Calculated properties

At the PBE0+D3(BJ) level, O₄SiTi in P2₁/c, no. 14 shows a calculated smallest direct gap of 3.941 eV.

In experiments on unstrained TiO2 (rutile, P42/mnm), the smallest direct gap is 3.2 eV. At the GW (G0W0@PBE) level, rutile TiO2 in P42/mnm (+4.5% uniaxial strain along [110], other dimensions held) shows a calculated smallest direct gap of 3.269 eV.

At the hybrid DFT (HSE06) level, AlGaN₂ in R3m, no. 160 (fixed InAlN₂ cell) shows a calculated smallest direct gap of 2.492 eV.

According to HSE03, O₇ScSi₂Y in C2, no. 5 has a calculated smallest direct gap of 6.509 eV.

At the HSE06@PBE level, Al₂BiLaO₆ in P3̄m1, no. 164 shows a calculated smallest direct gap of 3.857 eV.

According to DFT (PBEsol), TiSn3S8 in R-3m (-1% uniaxial strain along [1-100]) has a calculated smallest direct gap of 0.448 eV.

At the DFT (PBE) level, Cd₂GeMg₂O₈Si in Imm2, no. 44 (fixed Mg₂Zn₂SiGeO₈ cell) shows a calculated smallest direct gap of 2.414 eV.

According to DFT (r2SCAN), S₂Si in P2₁/c, no. 14 has a calculated smallest direct gap of 3.510 eV.

At the DFT (PBEsol) level, a sheet of Bi₂S₃ (biaxial strain ε∥ = +2%) shows a calculated smallest direct gap of 1.334 eV.

According to DFT (PBEsol), AgLiTaNbO6 in R3 (+1% uniaxial strain along [0001]) has a calculated smallest direct gap of 2.247 eV.

When NbO6Pb2Sc (alloy, Pm-3m) is measured, the band gap is 3.2 eV (optical absorption edge). According to DFT (PBE), NbO₆Pb₂Sc in P4/mmm, no. 123 has a calculated smallest direct gap of 1.425 eV.

According to DFT-LDA, PtS₂Se₂Ti in Pm, no. 6 (remark: doubtful: the gap is so narrow that the bands may be crossed or inverted) has a calculated smallest direct gap of 0.302 eV.